Ga6PtNiCo4 (No. 139), at 15 GPa; DFT (r2SCAN); DOS within ~0.4 eV of E_F 0.341 states/eV per atom
In2MnZnF6 (Fm-3m), -2% biaxial strain in the (110) plane; MACE-MPA-0 (machine-learned potential) (remark: without LO-TO splitting); maximum zone-center phonon frequency (no LO-TO splitting) 439 1/cm
ordered Mg1.5Zn0.5SnO4 (No. 166); r2SCAN+D3(BJ); effective mass of electrons 0.28 m0
HfTiGe2O8 (I-4); hybrid DFT (HSE06); theoretical band gap 4.3 eV
ordered Hf0.5Zr0.25Ti0.25N (No. 187); DFT (PBEsol); atomic volume 11 Å3/atom
NaRb2P (No. 194), +0.75% biaxial strain in the (0001) plane; DFT (r2SCAN); lowest ω_opt(Γ) (< 0 if imaginary) 51.83 1/cm
SnHgK2Se4 (No. 121), -3% biaxial strain in the (001) plane; hybrid DFT (HSE06); lattice constant a 7.946 Å; c 7.111 Å; density 5.277 g/cc; mean NN distance 2.771 Å; shortest Hg–neighbor distance in the first coordination shell 2.722 Å; maximum first-shell Hg–neighbour separation r_max 2.722 Å [experiment: unstrained SnHgK2Se4 (tetragonal): density = 5.237 g/cm³ (203 K, X-ray density); unstrained SnHgK2Se4 (I-42m): a = 8.068, c = 6.95 Å (diffraction)]
ZnCoZrSc (No. 99); hybrid DFT (HSE06); theoretical band gap 0.0 eV
V2ZrO4 (No. 74); DFT (r2SCAN); harmonic average of the effective mass of holes over crystal directions 1.254 m0; highest spin moment of any atom 2.128 μ_B
Sc2CrMn2Fe (C2/m); r2SCAN+rVV10 (remark: doubtful: the run may have ended in a false, metastable or unconverged electronic or spin state); magnetization M 1.7 μB per atom
CdZnSSe (P-4m2); hybrid DFT (HSE06); theoretical minimum direct band gap 2.062 eV [experiment: Cd0.5Zn0.5S0.5Se0.5 (wurtzite, P63mc): band gap = 2.45 eV (film, 300 K, optical transmission)]
wurtzite BeO (P63mc), -1% uniaxial strain along [11-20]; DFT (PBEsol); strain energy per atom 0.969 meV atom⁻¹; uniaxial stress σ (positive in tension) -4.033 GPa
Ti4PAsBiSb (P2/m); DFT (r2SCAN) (remark: without LO-TO splitting); maximum zone-center phonon frequency (no LO-TO splitting) 436 1/cm
Cu2AgIr (No. 123); HISS; single-crystal elastic constant C44 75.04 GPa
Al2InZnSr (No. 44); DFT (PBEsol); atomic volume 22 Å3/atom
AgSrI3Br3 (No. 1); DFT (PBEsol); average distance from I to the nearest atom 2.715 Å
NiPtCo2 (No. 139), -1% biaxial strain in the (100) plane; EAM (force field); strain energy per atom 1.167 meV atom⁻¹; mean biaxial stress (tension positive) -1.639 GPa
CsRbK2BeAs2 (R3m); DFT (r2SCAN); harmonic average of the effective mass of holes over crystal directions 1.613 m0; highest phonon frequency at q = 0 for the cell used in the calculation 789.6 1/cm; energy relative to the composition-weighted average of Cs2K2BeAs2 and Rb2K2BeAs2 in their R-3m forms 4.114 meV atom⁻¹
AuPS2 (No. 8); r2SCAN+D3(BJ); lowest ω_opt(Γ) (< 0 if imaginary) 93.27 1/cm
HfZr2Se6 (P-31m); PET-OMat-S+D3(BJ) (machine-learned potential); formation energy -1.3 eV per atom
ZrHf2CN2 (Imm2); DFT (PBEsol); v_L (polycrystal) 6.679 km/s; transverse sound velocity v_t of the polycrystalline aggregate 3.998 km/s; θ_D^el 577.9 K
rock-salt potassium bromide; DFT (r2SCAN); v_L (polycrystal) 3.175 km/s; transverse sound velocity v_t of the polycrystalline aggregate 1.779 km/s; θ_D^el 178.4 K [experiment: longitudinal speed of sound = 3.08 km/s (298 K), transverse speed of sound = 1.695 km/s (isotropic speed), Debye temperature = 174 K (near absolute zero)]
ordered In0.25Al0.75Sb0.5As0.5 (No. 160); DFT-LDA; atomic volume 27 Å3/atom
AuMoTi2 (No. 123); hybrid DFT (HSE06); lowest ω_opt(Γ) (< 0 if imaginary) 117.6 1/cm